Formula, Space group, System, Functional, Remark, Result, lab value
Al2PAs, No. 8, -, DFT (PBEsol), -, mh* (harmonic average over directions) 0.291 m₀, -
Ta2NbSb, Ama2, -, r2SCAN meta-GGA, -, density of states within about 0.4 eV of the Fermi energy 0.449 states/eV per atom; Nb3Sb–Ta3Sb mixing energy (Pm-3n endmembers as reference) 0.592 meV/atom, -
ilmenite-type lithium metaniobate(11-20), No. 148, 10.4 Å thick, DFT (PBEsol), -, surface formation energy 0.99 J m-2, -
YZnAsO(100), No. 129, 5.9 Å thick, MACE-MPA-0 (machine-learned potential), -, surface formation energy 0.92 J m-2, -
Hf2Sn2TeS3Se4, -, isolated sheet, DFT-LDA, doubtful, conduction band minimum below the vacuum level 6.00 eV, -
SnSi3Ge4, No. 5, "Sb dopant on a Si site (site 3 of 3), site fraction 1/12", DFT (PBEsol), -, energy of substitution 0.81 eV, -
Cu2Al5(010), No. 2, 5.7 Å thick, PBE+D3(BJ), -, density of states within about 0.2 eV of the Fermi energy 0.421 states/eV per atom, -
Al3In3Se4S2, -, isolated sheet, PBEsol+D3(BJ), doubtful: it includes the strain energy of another functional's geometry, E_mix (reference: In3Se2S and Al3Se2S sheets of the same type) -9.831 meV/atom, -
B2NP(11-20), No. 156, 4.3 Å thick, DFT (PBE), -, surface formation energy 0.45 J m-2, -
Mg2TiGeO6, No. 146, "neutral antisite Mg on the Ge sublattice, 40-atom host supercell", AM05, -, total magnetic moment per cell 2 μ_B; largest single-site spin moment (m_max) 0.214 μ_B, -
Al3InAsSb3(11-20), No. 160, 4.3 Å thick, PBEsol+D3(BJ), -, conduction band minimum below the vacuum level 3.46 eV, -
PbSnSb2, No. 160, -, PET-MAD-S 1.6 (machine-learned potential), -, average volume per atom 31.8 A^3/atom, -
Cd6Se3TeS2, No. 8, -, PET-OMAD-S (machine-learned potential), -, heat of formation -0.55 eV atom⁻¹, -
Ca2NH (dicalcium nitride hydride), No. 164, "(10-10) surface plane, 12.0 Å thick", DFT (PBEsol), -, surface formation energy 0.87 J m-2, -
GeBi2Te4, No. 160, -, rVV10, -, average volume per atom 34.1 A^3/atom, GeBi2Te4 (R-3m): volume 29.61 Å³/atom (diffraction)
AlBN2, P3m1, -, DFT (PBEsol), -, average volume per atom 8.2 A^3/atom, -
Cd3ZnSe4, Cm, "(010) surface, 8.4 Å film", rSCAN, doubtful: it includes the strain energy of another functional's geometry, surface formation energy 0.30 J m-2, -
tetragonal tin(II) oxide, -, "isolated sheet, 4L", PBE+D3, -, energy of cleavage 0.44 J m-2, -
CdMgMoWO8, P2, -, r2SCAN meta-GGA, doubtful: it includes the strain energy of another functional's geometry, heat of formation -2.29 eV atom⁻¹, -
SnPtSe4, No. 164, "P dopant on a Se site (next to 3 Pt), site fraction 1/16", DFT (PBE), doubtful: it includes the strain energy of another functional's geometry, energy of substitution 0.56 eV, -
InGaAlP3, No. 156, -, WC, -, electron effective mass m* 0.11 m₀, -
alpha-gallium sesquioxide(0001), -, 9.0 Å thick, HSE06@PBE, -, theoretical Eg (direct) 4.675 eV, "bulk Ga2O3 (corundum, R-3c): smallest direct gap 5.32 eV"
Si2CGe, P3m1, "(11-20) surface, 3.5 Å film", optB86b-vdW, -, conduction band minimum below the vacuum level 4.50 eV, -
Li2MgTl(110), No. 225, 7.1 Å thick, PW91, -, work function 3.58 eV, -